- Cd₄YAsO₄ (P4/mmm, tetragonal): DFT-r2SCAN shear modulus (VRH average) 38.30 GPa, Young's modulus (Voigt–Reuss–Hill average) 101.4 GPa, single-crystal elastic constant C11 162.6 GPa, single-crystal elastic constant C12 93.34 GPa, single-crystal elastic constant C13 54.39 GPa
- ZnSiO3 (C2/m), +3% uniaxial strain along [010]: PET-MAD-S 1.6+D3(BJ) (machine-learned potential) elastic strain energy 7.681 meV/atom, uniaxial stress (+ tensile, − compressive) 8.556 GPa
- copper(I) gallium oxide (CuGaO₂) (P3m1, trigonal): PBE+D3 average DOS within approximately ±0.2 eV of the Fermi level 0.403 states/eV per atom, average Fermi velocity 1.237 10⁵ m/s
- Pb₂TiO₆ (C222, orthorhombic): DFT-PBEsol calculated E_gap 1.42 eV
- ZnHgSe₂ (P3m1, trigonal): DFT-HSE06 calculated minimum direct band gap 0.621 eV
- MoWS₃Se (P3m1, trigonal), -2.25% biaxial (0001) strain at constant perpendicular cell length: GFN1-xTB (tight binding) (remark: doubtful: it relaxed to a cell whose proportions differ from the given one's by over 8%) elastic strain energy 12.10 meV/atom, mean biaxial stress (tension positive) -5.087 GPa
- AlGaAsP (Cm, monoclinic), ε_[100] = +3%, uniaxial: PET-OMat-S (machine-learned potential) volume per atom 22.6 A^3/atom
- rhombohedral CuScO₂, ε_[0001] = +2.4%, uniaxial: PET-OMAD-S (machine-learned potential) elastic strain energy 6.625 meV/atom, uniaxial stress (+ tensile, − compressive) 7.102 GPa
- RbLuAsI (R3m): DFT-PBE calculated minimum direct band gap 2.075 eV
- PtNi₄Si₃ (R3, rhombohedral), in the Ni₄GeSi₃ lattice: RPBE calculated E_gap 0.00 eV
- In2GaAl5N8 (P3m1), +1.6% biaxial strain in the (0001) plane, other dimensions held: PET-MAD-S 1.6 (machine-learned potential) elastic strain energy 8.044 meV/atom, mean biaxial stress (tension positive) 6.638 GPa
- tungsten dinitride (WN₂) (P-6m2, hexagonal), +2% strain along the [1-100] axis, no transverse cell relaxation: DFT-HSE06 calculated minimum direct band gap 1.948 eV
- TiMoN2 (R-3m): SevenNet-0 (machine-learned potential) single-crystal elastic constant C44 139.7 GPa, Poisson's ratio (Hill) 0.400, polycrystalline longitudinal elastic wave velocity vl 8.647 km s⁻¹, S-wave velocity of the polycrystalline material 3.525 km s⁻¹, elastic-constant Debye temperature TD 559.0 K
- indium mononitride (InN) (P6₃/mmc, hexagonal): rSCAN volume per atom 13.0 A^3/atom; vs experimental value: InN (P63mc): volume = 15.39 Å³/atom (diffraction)
- PbFCl-type zirconium oxide sulfide: DFT-PBEsol (remark: doubtful) average electronic part of the relative permittivity 10.51, directionally averaged long-wavelength refractive index 3.241
- NiSi (Pmmn), +2.4% biaxial strain in the (100) plane, other dimensions held: SCAN calculated E_gap 0.00 eV; vs experimental value: unstrained NiSi (Pnma): band gap = 0 eV (metallic, no gap)
- LiNbO3-type ZnSnO3 (R3c): DFT-PBEsol volume per atom 11.3 A^3/atom
- MgCdSSe (P3m1, trigonal): DFT-PBE formation energy -0.96 eV per atom
- orthorhombic tridymite (silicon(IV) oxide) (C222₁, orthorhombic), +1.5% strain along the [100] axis, no transverse cell relaxation: DFT-PBE average nearest-neighbor distance ⟨dNN⟩ 1.630 angstrom, shortest center-to-vertex distance in the Si coordination polyhedron 1.624 angstrom, maximum first-shell bond length around silicon 1.637 angstrom
- Be₃HgS₄ (P3m1, trigonal): DFT-PBE (remark: doubtful) static k value 10.7
- HfMnO₃ (R3c, rhombohedral): DFT-PBE magnetic moment 0.00 μB/atom
- HfCoGa (P-62m), -1.5% biaxial strain in the (10-10) plane: SevenNet-l3i5 (machine-learned potential) elastic strain energy 2.396 meV/atom, mean biaxial stress (tension positive) -1.742 GPa
- L10 CuNi (P4/mmm), +3% uniaxial strain along [100]: PET-MAD-S 1.6 (machine-learned potential) volume per atom 10.9 A^3/atom
- Al₂Pt₄CoMn (R-3m, rhombohedral): DFT-PBEsol magnetic moment 0.73 μB/atom
- GaScN₂ (R-3m, rhombohedral), +1% (10-10) biaxial strain: DFT-r2SCAN elastic strain energy 2.493 meV/atom, mean biaxial stress (tension positive) 3.879 GPa
- Mn₃TiNa₂O₈ (Cc, monoclinic): PBE+U volume per atom 11.6 A^3/atom
- CoIn₂F₄ (I4/mmm, tetragonal): DFT-r2SCAN magnetic moment 0.43 μB/atom
- Pt₂GeSi (Pmc2₁, orthorhombic), ε_[100] = -0.8%, uniaxial: DFT-PBEsol length of lattice vector a 3.623 angstrom, lattice parameter b 6.048 angstrom, lattice parameter c 5.678 angstrom, mass density 13.10 g/cm3, average nearest-neighbor distance ⟨dNN⟩ 2.442 angstrom, shortest center-to-vertex distance in the Pt coordination polyhedron 2.405 angstrom
- PbMgS₂ (Pmmn, orthorhombic), ε_[100] = -1%, uniaxial: HSE06@PBE calculated E_gap 1.61 eV
- antiperovskite InSc₃N (Pm-3m, cubic), -4.5% biaxial (001) strain at constant perpendicular cell length: DFT-PBEsol average nearest-neighbor distance ⟨dNN⟩ 2.303 angstrom, shortest center-to-vertex distance in the In coordination polyhedron 2.982 angstrom, maximum first-shell bond length around indium 3.053 angstrom
- Sn3Pb3Si2 (P3m1): PET-MAD-S 1.6 (machine-learned potential) (remark: without LO-TO splitting) highest-frequency Γ mode without LO–TO splitting 424 cm-1
- MgZnO2 (P3m1): revPBE calculated minimum direct band gap 1.940 eV; vs experimental value: MgZnO2 (alloy, P63mc): band gap = 4.5 eV (film)